Calculated properties

[PBEsol] L12 Ni₃Mn [Pm-3m], +1% biaxial strain in the (111) plane, other dimensions held: DOS within ~0.2 eV of EF = 1.109 states/eV per atom, degree of spin polarisation around EF = 7.67 %, maximum local spin moment = 3.111 μ_B, strain-induced change in total energy = 3.153 meV/atom, average in-plane stress (σxx + σyy)/2 (tensile > 0) = 4.774 GPa [lab value: unstrained Ni3Mn (Pm-3m): ordered moment = 3.5 μB (for Mn, neutron diffraction)]
[LDA] B1 lanthanum monoselenide: K0 = 84 GPa [lab value: bulk modulus = 74 GPa]
[SevenNet-l3i5 (machine-learned potential)] Fe₂Co₃Pd₃ [P-4m2] (remark: doubtful: it relaxed to a cell whose proportions differ from the given one's by over 8%): enthalpy of formation = 0.0 eV/atom
[PBEsol] gallium(III) nitride (GaN) [P6₃/mmc]: average high-frequency dielectric constant = 8.450, static refractive index n(0) averaged over directions = 2.907, double refraction (ne − no) = 0.113 [lab value: GaN (wurtzite, P63mc): electronic permittivity = 5.35 (high-frequency), refractive index = 2.4 (at 555 nm, 300 K)]
[PET-MAD-S 1.6 (machine-learned potential)] PbSnSTe [C2/m], +1% uniaxial strain along [010], other dimensions held: strain-induced change in total energy = 0.663 meV/atom, tension-positive uniaxial stress = 0.726 GPa
[r2SCAN] SnGe2SiO8 [P2/m]: CBM effective mass = 0.28 mₑ
[PET-OMAD-S (machine-learned potential)] HfTi₂MoSi₈ [Pm]: V/N = 14 Å³/atom
[SCAN] InGaSe₂ [P4/mmm]: enthalpy of formation = -0.4 eV/atom
[PBE] WMoN₂ [P3m1], +0.75% uniaxial strain along [0001]: V/N = 12 Å³/atom
[PBEsol] GeSi₅C₆ [P3m1]: mass per unit volume = 3.727 g/cm³, nearest-neighbor distance averaged over all atoms = 1.891 angstrom, cell length a = 3.104 angstrom, lattice constant c = 15.23 angstrom, average Ge-site bond length (4 nearest neighbors) = 1.942 angstrom
[PBEsol] MoCoSi [Amm2], +1.5% uniaxial strain along [001]: DOS within ~0.4 eV of EF = 0.687 states/eV per atom, strain-induced change in total energy = 3.015 meV/atom, tension-positive uniaxial stress = 5.410 GPa
[PBE] TiPt₂NiSi₄ [Pm]: DOS within ~0.2 eV of EF = 0.584 states/eV per atom
[PBEsol] CoNiSi₄ [P4/mmm] (remark: without LO-TO splitting): highest-frequency Γ mode without LO–TO splitting = 429 1/cm
[r2SCAN] ZnGeTi₂O₆ [R3], -2% biaxial strain in the (0001) plane: out-of-plane strain normal to (0001) = 3.913 %
[PBEsol] ScPb₂PSe₆ [Fm-3m]: enthalpy of formation = -0.3 eV/atom
[PBEsol] CsSrF3 [R-3c]: mass per unit volume = 4.397 g/cm³, cell length a = 6.699 angstrom, average Sr-site bond length (6 nearest neighbors) = 2.383 angstrom
[r2SCAN] CsCl-type AgBr [Pm-3m]: mass per unit volume = 6.877 g/cm³, nearest-neighbor distance averaged over all atoms = 3.088 angstrom, cell length a = 3.566 angstrom, shortest Ag–X distance (X any atom) = 3.088 angstrom [lab value: AgBr (bromyrite, Fm-3m): density = 6.473 g/cm³ (298 K)]
[LDA] Nb₂CN [I4/mmm] (remark: doubtful: it includes the strain energy of another functional's geometry): energy relative to the P4/nmm ordering = -5.903 meV/atom
[MACE-MPA-0 (machine-learned potential)] LiBiTi₂O₆ [P4/mmm]: V/N = 12 Å³/atom
[HSE06@PBE] MgZnO₂ [Cm]: computed smallest direct gap = 3.636 eV [lab value: MgZnO2 (alloy, P63mc): band gap = 4.5 eV (film)]
[rigid-ion Morse (force field)] Ba₂TiSnO₆ [P4/mmm], -1% biaxial strain in the (001) plane: strain-induced change in total energy = 2.214 meV/atom, average in-plane stress (σxx + σyy)/2 (tensile > 0) = -2.679 GPa
[PBEsol] Zn2GeSiN4 [Pc]: minimum distance from Zn to its nearest neighbors = 2.012 angstrom, largest Zn–ligand distance in the first coordination shell = 2.050 angstrom
[MEAM (force field)] MnFeCo3Ni3 [P4mm], +2.25% biaxial strain in the (001) plane: V/N = 11 Å³/atom
[GW (G0W0 from PBE)] CuAu-ordered GaAlN₂, +1.5% biaxial strain in the (110) plane: computed smallest direct gap = 3.845 eV
[revPBE] SrSc2TiO6 [R32]: computed smallest direct gap = 2.373 eV
[MACE-MPA-0 (machine-learned potential)] TaSi₄C₅ [Imm2]: arithmetic mean of the Voigt and Reuss shear moduli = 102.4 GPa, polycrystalline Young's modulus (Hill) = 259.1 GPa
[rigid-ion Morse (force field)] rock salt magnesia: V/N = 10 Å³/atom [lab value: volume = 9.28 Å³/atom (77 K, diffraction)]
[MACE-MPA-0+D3(BJ) (machine-learned potential)] Sr₂InSbO₆ [P4/mmm] (remark: without LO-TO splitting): highest-frequency Γ mode without LO–TO splitting = 733 1/cm
[PBE] Al4MgZnO8 [F-43m], +2% biaxial strain in the (111) plane: cell length a = 8.255 angstrom, mass per unit volume = 3.847 g/cm³, nearest-neighbor distance averaged over all atoms = 1.952 angstrom, minimum distance from Al to its nearest neighbors = 1.941 angstrom, largest Al–ligand distance in the first coordination shell = 1.969 angstrom, out-of-plane strain normal to (111) = -0.988 %
[HSE06@PBE] Ba₂OBr₂ [Cmmm]: computed Eg = 4.5 eV
[PBE] Pb₂SrF₆ [I4/mmm]: frequency of the lowest Γ-point optical mode (negative values denote imaginary frequencies) = -86.89 1/cm, average high-frequency dielectric constant = 2.868, static refractive index n(0) averaged over directions = 1.693, double refraction (ne − no) = -0.048
[GFN1-xTB (tight binding)] Ti₂VCN₂ [C2/m], C2/m order: vt (polycrystal) = 4.366 km/s, Debye temperature (elastic) = 705.3 K